Computed values

When MnGdO3 (Pnma) is measured, the Debye temperature is 474 K (orthorhombic, 300 K). With r²SCAN+D4, we obtain for perovskite MnGdO3 a longitudinal sound velocity of 5.91 km s⁻¹, a shear sound velocity of 3.11 km s⁻¹ and a Θ_D of 455 K.
In the lab, CaCl2 (Pnnm) shows a volume of 28.09 Å³/atom (diffraction). With r²SCANh, we obtain for hydrophilite (CaCl2) a volume per atom of 28.1 Å3/atom.
Measurements on MgBr2 (P-3m1) find a formation enthalpy of -123.7 kcal/mol (CdI2 type, 298 K). With LAK, we obtain for MgBr2 (space group P-3m1) a formation enthalpy of -1.65 eV/atom.
As measured, MnBaO3 (P63mc) has a highest zone-centre phonon of 663 cm⁻¹ (polycrystal, 300 K, infrared reflectivity). Calculations on MnBaO3 (space group P63mc) with rev-vdW-DF2 (remark: without LO-TO splitting) yield a highest-frequency Γ mode without LO–TO splitting of 652 cm-1.
As measured, GaLiO2 (Pna21) has a band gap of 5.2 eV. Calculations on GaLiO2 (space group Pna21) with revPBE+D3 yield a calculated lowest direct bandgap of 3.38 eV.
With OFR2, we obtain for rutile-type MnF2 (remark: in its own antiferromagnetic order) a magnetization M of 0.00 μ_B/atom.
With rVV10, we obtain for MnBi2Te4 (space group R-3m) a bulk modulus B of 35 GPa.
With HSE06+D3, we obtain for L12 Rh3Zr a formation enthalpy of -0.93 eV/atom.
Experiment gives Al2FeO4 (Fd-3m) a volume of 9.69 Å³/atom (diffraction). Calculations on hercynite (Al2FeO4) with HSE yield a volume per atom of 9.6 Å3/atom.
When NaI (Fm-3m) is measured, the refractive index is 1.7745 (at 589 nm, 298 K). Calculations on NaI (space group Fm-3m) with RPBE (remark: of the electrons alone, at long wavelengths) yield a refractive index n of 1.77 and a birefringence δ of 0.000.
Calculations on InBiBa2Se5 (space group Cmc21) (r2SCAN+rVV10 optimized structure) with G0W0@PBE yield a calculated lowest direct bandgap of 2.17 eV.
Experiment gives Pb3O4 (P42/mbc) a band gap of 2.25 eV (red lead). Calculations on Pb3O4 (space group P42/mbc) (on the r2SCAN structure) with an optimally tuned hybrid with spin-orbit coupling yield a calculated E_g of 2.34 eV.
As measured, Mo (Im-3m) has a volume of 15.58 Å³/atom (diffraction). With BEEF-vdW, we obtain for body-centered cubic Mo a volume per atom of 15.9 Å3/atom.
With HSE06+D3, we obtain for cubic Li2S a calculated E_g of 4.27 eV.
Calculations on tetragonal spinel NbZnLiO4 with r²SCAN+D4 yield a calculated lowest direct bandgap of 3.59 eV.
In experiments on La2Ti2O7 (P21), the band gap is 3.8 eV (monoclinic perovskite). Calculations on La2Ti2O7 (space group P21) (on the r2SCAN structure) with PBE0 yield a calculated lowest direct bandgap of 5.25 eV.
As measured, TiCaO3 (orthorhombic, Pnma) has a band gap of 3.6 eV. Calculations on cubic TiCaO3 (space group Pm-3m) with MS2 yield a calculated E_g of 2.25 eV.
With HSEsol, we obtain for cubic SnBaO3 (space group Pm-3m) a formation enthalpy of -2.37 eV/atom.
In the lab, HfSi (Pnma) shows a formation enthalpy of -142 kJ/mol (298 K). With r²SCAN, corrected for spin-orbit coupling, we obtain for FeB-type HfSi (space group Pnma) a formation enthalpy of -0.86 eV/atom.
Measurements on Hg3Se2Br2 (C2/m) find a band gap of 2.22 eV (direct). Calculations on Hg3Se2Br2 (space group C2/m) (r2SCAN+rVV10 optimized structure) with r²SCAN0 yield a calculated lowest direct bandgap of 3.37 eV.
Experimentally, Sb2Se3 (Pnma) has a = 11.775, b = 3.975, c = 11.626 Å (orthorhombic, 300 K, Pnma setting, powder XRD, on the paper's own axes). Calculations on antimonselite (Sb2Se3) with r²SCANh yield a cell length a of 12.423 Å, a length of lattice vector b of 3.984 Å and a cell length c of 11.869 Å.
Measurements on NaIO4 (I41/a) find a volume of 14.18 Å³/atom (diffraction). With r²SCAN+D4, we obtain for scheelite-type NaIO4 (space group I41/a) a volume per atom of 13.7 Å3/atom.
Calculations on Ga2MgS4 (space group C2/c) with r²SCAN+D3 yield an ε(0) of 9.2.
When TlBr (Pm-3m) is measured, the zone-centre TO phonon is 43 cm⁻¹ (table mostly at 300 K). With r²SCAN0, we obtain for CsCl-type TlBr (remark: without LO-TO splitting) a highest-frequency Γ mode without LO–TO splitting of 32 cm-1.
Experimentally, Tb (P63/mmc) has a = 3.605, c = 5.697 Å (α, hcp, 298 K). Calculations on hcp Tb (space group P63/mmc) with optB88-vdW yield a cell length a of 3.583 Å and a cell length c of 5.618 Å.
Measurements on ZnTm2S4 (Pnma) find a band gap of 3.6 eV (olivine type). Calculations on olivine-type ZnTm2S4 (geometry optimized with r2SCAN) with r²SCANh (remark: 4f levels left out) yield a calculated E_g of 3.39 eV.
Calculations on SnCs2P2Se6 (space group P21/c) with RPBE (remark: it relaxed far from the starting structure) yield a formation enthalpy of -0.60 eV/atom.
As measured, TlCr5Se8 (C2/m) has a volume of 20.76 Å³/atom (diffraction). With MS2, we obtain for TlCr5Se8 (space group C2/m) a volume per atom of 21.0 Å3/atom.
With BLYP, we obtain for cubic BaZrO3 (space group Pm-3m) (remark: the highest of several) a Γ-point LO phonon wavenumber of 644 cm-1.
Calculations on orthorhombic SiSe2 with HSEsol yield a calculated lowest direct bandgap of 2.94 eV.
With r²SCAN, we obtain for monoclinic WO2 (space group P21/c) a spin magnetic moment μ_S on the tungsten atom of 0.00 Bohr magnetons.
Measurements on PdTe2 (P-3m1) find a = 4.035, c = 5.129 Å (Cd(OH)2 (C6) type, single crystal, X-ray diffraction). With vdW-DF3-opt2, we obtain for PdTe2 (space group P-3m1) a cell length a of 4.070 Å and a cell length c of 5.143 Å.